{"compound": "AuPdTi2", "space_group": "No. 25", "system": "+1.5% strain along [001], no Poisson relaxation", "method": "GGA-PBEsol", "mean distance to the nearest neighbour [Å]": 2.760, "shortest distance from Pd to its first shell of neighbours [Å]": 2.760, "longest distance from Pd to its first shell of neighbours [Å]": 2.924}
{"compound": "InSc2YN4", "space_group": "No. 10", "system": "+1.2% equibiaxial strain in (001)", "method": "GGA-PBEsol", "mean electron mass [m_e]": 0.27}
{"compound": "Al2PAs", "space_group": "No. 160", "system": "-2.4% equibiaxial strain in (0001)", "method": "r2SCAN meta-GGA", "volume [Å³/atom]": 21}
{"compound": "defect chalcopyrite Al2ZnSe4", "method": "GGA-PBE", "volume [Å³/atom]": 25, "experiment": "volume = 23.58 Å³/atom (diffraction)"}
{"compound": "ZrMoS4", "space_group": "P2/m", "method": "DFT-LDA", "density of states within about 0.2 eV of the Fermi level [states/eV per atom]": 0.606}
{"compound": "AlGa2InSb4", "space_group": "No. 25", "system": "uniaxially strained by -1% along [100]", "method": "PET-OMAD-S (machine-learned potential)", "energy relative to the unstrained cell [meV/atom]": 0.633, "uniaxial stress, positive in tension [GPa]": -0.661}
{"compound": "half-Heusler PtHfGe", "method": "r2SCAN meta-GGA", "remark": "without LO-TO splitting", "top optical phonon [cm-1]": 182}
{"compound": "CrTiC2", "space_group": "No. 166", "system": "-1.6% equibiaxial strain in (0001)", "method": "GGA-PBEsol", "volume [Å³/atom]": 9}
{"compound": "ScBa6Na", "space_group": "No. 187", "method": "GGA-PBE", "density of states within about 0.2 eV of the Fermi level [states/eV per atom]": 1.970}
{"compound": "bulk Janus 3R-MoSSe", "system": "uniaxially strained by +2% along [11-20]", "method": "PBE+D3(BJ)", "theoretical band gap [eV]": 0.7, "experiment": "MoSSe (P3m1): optical gap = 1.68 eV (film, 1 layer, photoluminescence)"}
{"compound": "CdHgC2O6", "space_group": "No. 148", "system": "+3% equibiaxial strain in (0001)", "method": "GGA-PBE", "strain normal to the (0001) plane [%]": -4.346}
{"compound": "Cu3NbTi2", "space_group": "No. 156", "system": "at 15 GPa", "method": "PET-MAD-S 1.6 (machine-learned potential)", "volume [Å³/atom]": 13}
{"compound": "Al2Ga2PAs3", "space_group": "No. 115", "system": "+0.5% equibiaxial strain in (001)", "method": "GGA-PBEsol", "remark": "doubtful", "mean electronic relative permittivity": 10.96, "long-wavelength refractive index (mean over directions)": 3.311}
{"compound": "Ti3CN2", "space_group": "Immm", "system": "-0.8% biaxial strain in the (001) plane", "method": "GGA-PBE", "lattice constant a [Å]": 2.999, "lattice constant b [Å]": 4.235, "lattice constant c [Å]": 9.132, "density [g/cm³]": 5.258, "mean distance to the nearest neighbour [Å]": 2.118, "shortest distance from Ti to its first shell of neighbours [Å]": 2.118}
{"compound": "CeTe3", "system": "sheet, +2% biaxial strain in its plane", "method": "HSE06 hybrid DFT", "theoretical band gap [eV]": 0.0}
{"compound": "TiZr3O8", "space_group": "No. 21", "system": "-1.5% equibiaxial strain in (100)", "method": "GGA-PBE", "remark": "doubtful: it includes the strain energy of another functional's geometry", "energy relative to the unstrained cell [meV/atom]": 6.657}
{"compound": "AlS", "space_group": "No. 140", "system": "at 2 GPa", "method": "r2SCAN meta-GGA", "lattice constant a [Å]": 7.483, "lattice constant c [Å]": 5.702, "density [g/cm³]": 2.456, "mean distance to the nearest neighbour [Å]": 2.395}
{"compound": "GaInP2", "space_group": "No. 115", "system": "same cell size and shape as InGaAs2", "method": "GGA-PBEsol", "mean distance to the nearest neighbour [Å]": 2.514, "mean distance from the P site to its 4 nearest neighbours [Å]": 2.547}
{"compound": "Pd2HoCa", "space_group": "No. 225", "system": "-1.5% equibiaxial strain in (001)", "method": "GGA-PBE", "remark": "not the ground state; doubtful: it includes the strain energy of another functional's geometry", "energy relative to the unstrained cell [meV/atom]": 10.87}
{"compound": "Zr2N2O", "space_group": "No. 139", "system": "at 3 GPa", "method": "GW (G0W0@PBEsol)", "theoretical band gap [eV]": 2.7}
{"compound": "TiAlPbLaO6", "space_group": "No. 216", "method": "MACE-MPA-0+D3(BJ) (machine-learned potential)", "volume [Å³/atom]": 12}
{"compound": "Bi2Sc2S3", "space_group": "No. 166", "method": "rev-vdW-DF2", "density of states within about 0.2 eV of the Fermi level [states/eV per atom]": 0.792}
{"compound": "Pt5Pd4Fe2Mn", "space_group": "No. 25", "method": "r2SCAN meta-GGA", "net moment [μB/atom]": 1.2}
{"compound": "ZnMgSeTe", "space_group": "No. 25", "system": "ε_biax = +1.5% in the (001) plane, all other strains zero", "method": "GGA-PBEsol", "remark": "without LO-TO splitting", "top optical phonon [cm-1]": 272}